DFT results

formula & space group & system & theory & remark & result & observed \\
\hline
Hf2Sn3Te10 & P-3m1 & +1% biaxial strain in the (0001) plane & MVS & - & theoretical direct band gap 0.766 eV & - \\
C$_5$H$_5$BrNO$_4$Re & No. 2 & at 2 GPa & rVV10 & - & theoretical band gap E$_g$ 2.78 eV & - \\
TiSe$_2$ (titanium(IV) selenide) & No. 166 & - & LDA & - & E$_f$ -1.14 eV/atom & - \\
Mg1 Se3 Si1 Te1 Tl2 & No. 8 & - & PBEsol+SOC & - & theoretical direct band gap 0.315 eV & - \\
Ge1 Hf2 O8 Zr1 & No. 12 & - & GGA-PBEsol & - & direction-averaged hole mass m$_h$ (harmonic mean) 2.019 m_0 & - \\
Rh3 Te2 & No. 155 & - & HSE & - & mean density of states in a window of roughly ±0.2 eV centred on E$_F$ 0.438 states/eV per atom & - \\
Sr3Nb2O8 & R-3m & - & DD-r2SCANH & - & theoretical band gap E$_g$ 7.14 eV & - \\
Fe1 Nb8 & No. 69 & at 4 GPa & GGA-PBEsol & - & theoretical band gap E$_g$ 0.00 eV & - \\
ZrTi6Sn4 & R-3m & -2% biaxial strain in the (0001) plane & PET-MAD-S 1.6 (machine-learned potential) & - & E$_{strained}$ − E$_{unstrained}$ 11.87 meV/atom; average in-plane normal stress (+ tensile, − compressive) -5.130 GPa & - \\
C$_6$H$_2$Cl$_2$O$_4$ & No. 14 & at 1.5 GPa & DSH & - & theoretical band gap E$_g$ 3.00 eV & - \\
Bi$_2$O$_2$Se (bismuth oxyselenide) & No. 139 & +2.25% shear strain between [001] and [100] & LDA (VWN) & doubtful & direction-averaged hole mass m$_h$ (harmonic mean) 0.469 m_0 & unstrained Bi2O2Se (I4/mmm): hole mass = 2.41 m_e (single crystal, longitudinal, ARPES) \\
K2AcBiTe4 & P2/m & - & HSE & - & theoretical band gap E$_g$ 2.03 eV & - \\
Hf1 S1 Se5 Ti2 & No. 156 & - & rev-vdW-DF2 & - & mean density of states in a window of roughly ±0.2 eV centred on E$_F$ 0.266 states/eV per atom & - \\
Pd6 Sb1 Te2 & No. 107 & +0.5% biaxial strain in the (001) plane & r²SCAN & - & mean density of states in a window of roughly ±0.2 eV centred on E$_F$ 0.473 states/eV per atom; E$_{strained}$ − E$_{unstrained}$ 0.185 meV/atom; average in-plane normal stress (+ tensile, − compressive) 0.457 GPa & - \\
NiGa$_2$S$_4$ (nickel thiogallate) & No. 12 & - & rev-vdW-DF2 & - & lattice parameter along the a axis 6.271 Å; b-axis lattice constant 3.609 Å; unit-cell parameter c 12.02 Å; mass density 3.986 g/cm^3; mean nearest-neighbour distance 2.286 Å; β angle of the conventional unit cell 90.18 ° & - \\
As1 Lu2 Te1 & No. 187 & - & r2SCAN+SOC & doubtful: it includes the strain energy of another functional's geometry & configurational energy (P63/mmc ordering taken as zero) 112.8 meV/atom & - \\
Ag5 Al9 Pd1 & No. 146 & +3.6% biaxial strain in the (10-10) plane, other dimensions held & HSE & - & mean density of states in a window of roughly ±0.4 eV centred on E$_F$ 0.272 states/eV per atom & - \\
C$_{10}$H$_8$As$_3$O$_6$Nb & No. 5 & - & r2SCAN+D3(BJ) & doubtful & direction-averaged hole mass m$_h$ (harmonic mean) 6.552 m_0 & - \\
Co4 Pd1 Pt1 & No. 8 & - & EAM (force field) & - & lowest zone-centre optic mode frequency (negative when imaginary) 95.45 1/cm & - \\
Al4 Ga2 P3 Sb3 & No. 115 & - & LAK & doubtful: it includes the strain energy of another functional's geometry & E$_f$ -0.38 eV/atom & - \\
Ag2Cu4Pt & Imm2 & - & EAM (force field) & - & lowest zone-centre optic mode frequency (negative when imaginary) 43.99 1/cm & - \\
ordered NiPdSb$_{0.5}$As$_{0.5}$ & No. 99 & - & r²SCAN & - & E$_f$ -0.27 eV/atom & - \\
Cd1 K2 Si1 Te4 & No. 42 & +2.25% biaxial strain in the (010) plane & HSE & - & theoretical band gap E$_g$ 1.42 eV & - \\
Ir3InB & R-3m & - & BEEF-vdW & - & theoretical band gap E$_g$ 0.00 eV & - \\